Simulation summary

Calculations on PdSn (Pnma) (under uniaxial strain of +0.75% in the [100] direction) with PET-MAD-S 1.6 (machine-learned potential) yield an average volume per atom of 19.6 Å³ per atom. When unstrained PdSn (Pnma) is measured, the volume is 18.74 Å³/atom (diffraction).
With r2SCAN+D3(BJ), we obtain for TiPt2S2Se4 (P3m1) an average volume per atom of 20.7 Å³ per atom.
With DFT-PBEsol, we obtain for Au2CuIn4 (C2/m) (P = 1 GPa) a mean density of states in a window of roughly ±0.2 eV centred on EF of 0.365 states/eV per atom.
Calculations on SrPd2AsP3 (Imm2) (+1.6% biaxial strain in the (010) plane, other dimensions held) with PET-OMat-S (machine-learned potential) yield an E_strained − E_unstrained of 6.026 meV atom⁻¹ and an average in-plane normal stress (+ tensile, − compressive) of 2.797 GPa.
With DFT (r2SCAN), we obtain for ScNb4Fe5 (P4/mmm) a mean density of states in a window of roughly ±0.2 eV centred on EF of 0.690 states/eV per atom, a spin polarisation of the electronic states near the Fermi level of 54.60 % and a highest spin moment of any atom of 1.649 Bohr magnetons.
Calculations on VPd2Cu (Fmmm) with OFR2 (remark: doubtful: it includes the strain energy of another functional's geometry) yield a formation energy of -0.21 eV/atom.
With WC, we obtain for WIr2Co (Amm2) a net magnetization of 0.14 μ_B/atom.
Calculations on HgCd3Se2Te2 (R3m) with DFT (r2SCAN) yield an average volume per atom of 32.1 Å³ per atom.
With DFT-PBEsol, we obtain for KRuBi2O6 (R3) (-3.6% biaxial strain in the (0001) plane) a reflectance (589 nm) of 20.54 %, a real refractive index (589 nm) of 2.330, an absorption index k at 589 nm of 0.801, a real refractive index (193 nm) of 1.959 and an absorption index k at 193 nm of 1.756.
Calculations on Ti2TaNb5 (P42/mmc) with PET-MAD-S 1.6 (machine-learned potential) yield an average volume per atom of 17.9 Å³ per atom.
With DFT-PBEsol, we obtain for LiNa2F6 (P321) an average volume per atom of 11.4 Å³ per atom.
With DFT-PBEsol, we obtain for In4N3P (Cm) a reflectance (589 nm) of 26.68 %, a real refractive index (589 nm) of 3.015, an absorption index k at 589 nm of 0.573, a real refractive index (193 nm) of 2.138 and an absorption index k at 193 nm of 1.904.
Calculations on Cd4CuO5 (I4/m) with DFT-PBEsol yield a mean density of states in a window of roughly ±0.2 eV centred on EF of 0.266 states/eV per atom, a spin polarisation of the electronic states near the Fermi level of -93.75 % and a highest spin moment of any atom of 0.586 Bohr magnetons.
With DFT (r2SCAN), we obtain for SnPdTe3Se (P3m1) (+0.75% equibiaxial strain in (0001)) an a-axis length of 4.113 Å, a lattice parameter c of 11.11 Å, a mass density of 7.010 g/cm³, a ⟨dNN⟩ of 2.813 Å, a minimum first-shell distance around Te of 2.700 Å and a longest Te bond length in the first coordination shell of 3.507 Å.
Calculations on Hf3IrAu2Al3 (P-62m) (at 4 GPa) with DFT (r2SCAN) yield an average volume per atom of 17.3 Å³ per atom.
With vdW-DF2, we obtain for Bi2SSe2 (R3m) a formation energy of -0.40 eV/atom.
Calculations on Mn2Fe9Co (P-6m2) with MEAM (force field) yield an isotropic shear modulus μ (Hill approximation) of 46.71 GPa, a Hill-averaged Young's modulus of 128.5 GPa, an elastic stiffness c11 of 236.4 GPa, an elastic stiffness c12 of 149.6 GPa, an elastic stiffness c13 of 123.6 GPa and an elastic stiffness c33 of 278.4 GPa.
With PET-OMat-S (machine-learned potential), we obtain for CoPtPd2Si5 (P3m1) an elastic stiffness c11 of 146.8 GPa, an elastic stiffness c12 of 137.6 GPa, an elastic stiffness c13 of 107.0 GPa, an elastic stiffness c33 of 186.4 GPa and an elastic stiffness c44 of -29.79 GPa.
With DFT-PBEsol, we obtain for LiAgSr2Te2F2 (P-4m2) a formation energy of -2.15 eV/atom.
With DFT-PBEsol, we obtain for CuHg2GaTe4 (I-4) an a-axis length of 6.273 Å, a lattice parameter c of 12.36 Å, a mass density of 7.132 g/cm³ and a ⟨dNN⟩ of 2.625 Å.
Calculations on Ca5MgTe5S (Cm) with HSE12 yield a theoretical minimum direct band gap of 3.164 eV.
Calculations on Ni3Au3Sn2 (Pm) (biaxially strained by +1.6% in the (001) plane, cell otherwise fixed) with DFT (r2SCAN) yield a ⟨dNN⟩ of 2.648 Å, a minimum first-shell distance around Sn of 2.587 Å and a longest Sn bond length in the first coordination shell of 3.249 Å.
Calculations on CaInSi (P63/mmc) (P = 2 GPa) with hybrid DFT (HSE06) yield an average volume per atom of 22.1 Å³ per atom.
With DFT (r2SCAN), we obtain for molybdic anhydride-II an onset of the high-absorption region (α ≥ 10/μm) of 3.387 eV, a reflectance (589 nm) of 20.51 %, a real refractive index (589 nm) of 2.655, an absorption index k at 589 nm of 0.000, a real refractive index (193 nm) of 1.595 and an absorption index k at 193 nm of 1.302. Experimentally, MoO3 (Pnma) has a refractive index of 2.3.